| Compound | Symmetry | System | observed | Functional | Remark | Result |
|---|---|---|---|---|---|---|
| BaSb2 | #11 | (013) surface | - | r2SCAN+rVV10 | - | surface energy σ 0.59 J m⁻² |
| MgCoNi | #74 | elements: metals | - | r2SCAN | - | ΔE for the lowest-energy site swap of two unlike atoms 0.22 eV |
| CrCd8Ge7P16 | I-4 | - | - | r2SCANh | - | maximum local magnetic moment 2.37 Bohr magnetons; saturation magnetization 0.03 T |
| MnCo2Sn3 | #65 | - | - | r2SCAN | - | modulus of elasticity in shear 59 GPa; elastic modulus 147 GPa |
| In2Se | P-3m1 | - | In2Se (phase not stated): density 6.17 g/cm³ | r2SCAN+rVV10 | - | volumetric mass density 6.41 g cm⁻³; E_compound − E_competing phases 49 meV atom⁻¹; atomisation energy per atom 3.05 eV atom⁻¹; density of states at the Fermi energy 0.29 per eV per atom |
| Sc2Nb3Si3 | #38 | - | - | r2SCAN | - | bulk elastic modulus 147 GPa |
| cation-ordered rock-salt Li3NbO4 | - | (100) surface | - | r2SCAN | - | electron affinity (semilocal DFT) 2.01 eV; ionization potential (semilocal DFT) 6.60 eV |
| Sr2AuSb | #225 | - | - | a search for surface states (r2SCAN) | - | computed surface band gap 0.79 eV |
| Ti3CSb | #63 | (130) surface | - | r2SCAN | on (130), with the saddle 0.37 eV below the gas | r2SCAN activation energy for H2 dissociation from the gas phase 0 eV |
| PbTiO3 | #55 | - | PbTiO3 (P4mm): formation enthalpy -1195 kJ/mol (298 K) | HSE06 | - | E_form -2.34 eV atom⁻¹ |
| NdGaTe2 | #11 | - | - | r2SCAN+rVV10 | - | V/N 28.2 Å³ per atom |
| Cd2ZnS3 | #44 | - | - | DD-RSH-CAM with spin-orbit coupling | - | computed VBM–CBM gap 2.95 eV |
| Li3Ti2V3O10 | #12 | element: O | - | r2SCAN+U | - | energy to create one oxygen vacancy on a crystal facet 5.40 eV |
| Ti3C2As | #194 | - | - | r2SCAN | - | E_form -1.01 eV atom⁻¹ |
| CuV5O12 | #12 | - | - | HSE06 | - | computed minimum direct energy gap 1.23 eV |
| Ba8Cr7SbF40 | #1 | gap: own, wavelength: 589, thickness: 500 | - | r2SCAN+U with independent particles and r2SCAN+U's gap, at long wavelengths | - | independent-particle refractive index in the long-wavelength limit 1.63; long-wavelength birefringence in the independent-particle approximation 0.023 |
| AuPS4 | #2 | - | - | r2SCAN+rVV10 | - | modulus of elasticity in shear 8 GPa; elastic modulus 20 GPa |
| A15 Nb3Te | - | (310) surface | - | r2SCAN | - | surface energy σ 1.93 J m⁻² |
| Fe2WO6 | #60 | - | - | r2SCAN | - | volumetric mass density 6.89 g cm⁻³; E_compound − E_competing phases 23 meV atom⁻¹; atomisation energy per atom 5.76 eV atom⁻¹ |
| HfGeS3 | Pnma | - | - | HSE06 | - | computed VBM–CBM gap 1.69 eV |
| TaMnPt6 | #123 | - | - | r2SCAN | - | maximum local magnetic moment 4.25 Bohr magnetons; saturation magnetization 0.47 T; magnitude of the spin polarization at the Fermi level 7 %; energy of the lowest non-ferromagnetic order relative to the ferromagnetic state 5 meV per magnetic atom |
| MgHfIr2 | Fm-3m | - | - | r2SCAN | - | volumetric mass density 15.25 g cm⁻³; E_compound − E_competing phases -87 meV atom⁻¹; atomisation energy per atom 6.49 eV atom⁻¹; density of states at the Fermi energy 0.05 per eV per atom |
| CuHf6N4 | #166 | - | - | r2SCAN | - | V/N 13.7 Å³ per atom |
| DyIr3B2 | #191 | (11-21) surface | - | the study of adsorption in HSE06 (starting from r2SCAN's structures) | - | hydrogen adsorption energy calculated with the HSE06 hybrid functional -0.94 eV; sulfur adsorption energy calculated with the HSE06 hybrid functional -2.057 eV; HSE06 adsorption energy of H relative to that of S 1.11 eV |
| HgCd3O4 | #31 | - | - | HSE06 | - | computed minimum direct energy gap 0.60 eV |
| ZrAuZn4 | I-4m2 | - | - | r2SCAN | - | maximum local magnetic moment 0.47 Bohr magnetons; saturation magnetization 0.11 T; magnitude of the spin polarization at the Fermi level 13 %; energy of the lowest non-ferromagnetic order relative to the ferromagnetic state 19 meV per magnetic atom |
| κ-Hf9Mo4Fe | - | - | - | r2SCAN | - | E_form -0.09 eV atom⁻¹ |
| ZrTi2Ga5 | #127 | (210) surface | - | r2SCAN+rVV10 | - | surface energy σ 1.79 J m⁻² |
| RbAg2CuTe2 | #12 | - | - | r2SCAN+rVV10 | - | E_form -0.42 eV atom⁻¹ |
| HfTaC2 | #166 | neutral missing C atom, C-rich limit | - | r2SCAN | - | defect formation enthalpy ΔH_f 1.22 eV |
| Bi4O7 | P-1 | - | - | DD-r2SCANH with spin-orbit coupling | - | difference between the lowest direct and fundamental band gaps (E_dir − E_g) in DD-r2SCANH 0.09 eV |
| 2H-MoTe2 | #194 | - | bulk modulus 39.4 GPa (by x-ray diffraction under pressure, on a powder) | r2SCAN+rVV10 | - | bulk elastic modulus 40 GPa |